Calculated properties

gallium selenide (GaSe) [Fm-3m, no. 225] / MS-B86bl / volume per atom: 21.0 Å^3/atom [lab value: GaSe (P63/mmc): volume 24.24 Å³/atom (diffraction)]
CoPdAu2In intermetallic [P3m1, no. 156], uniaxial strain ε = -1% along [0001] / HISS / volume per atom: 18.4 Å^3/atom
Mo2Pd3Au3 intermetallic [Pmmn, no. 59] / EAM (force field) / volume per atom: 16.4 Å^3/atom
SiI3 [R-3, no. 148] / HSE06+D3 (remark: doubtful: two programs disagree under rev-vdW-DF2) / volume per atom: 45.4 Å^3/atom [lab value: volume 40.90 Å³/atom (173 K, diffraction)]
Ca2PdAu3Ga2 intermetallic [P3m1, no. 156] / PBEsol / volume per atom: 19.7 Å^3/atom
CuSbSe [Pmn2_1, no. 31] / PBEsol / volume per atom: 20.7 Å^3/atom
ordered Hf0.5Ti0.5O2 [P-42_1m, no. 113] / PET-MAD-S 1.6 (machine-learned potential) / volume per atom: 11.5 Å^3/atom
Cu3Mo13 intermetallic [Amm2, no. 38] / HSE06 / volume per atom: 14.9 Å^3/atom
lithium gallium sulfide (LiGaS2) [Amm2, no. 38] / PBEsol / volume per atom: 20.0 Å^3/atom [lab value: LiGaS2 (Pna21): volume 20.01 Å³/atom (diffraction)]
V4RhPt [F-43m] / r2SCAN / volume per atom: 13.4 Å^3/atom
niobium boride (Nb3B4) [Immm, no. 71] / PBEsol / volume per atom: 10.3 Å^3/atom [lab value: volume 10.97 Å³/atom (diffraction)]
hafnium tin oxide (HfSn3O8) [P2, no. 3], under 12 GPa / PET-OMat-S (machine-learned potential) / volume per atom: 11.6 Å^3/atom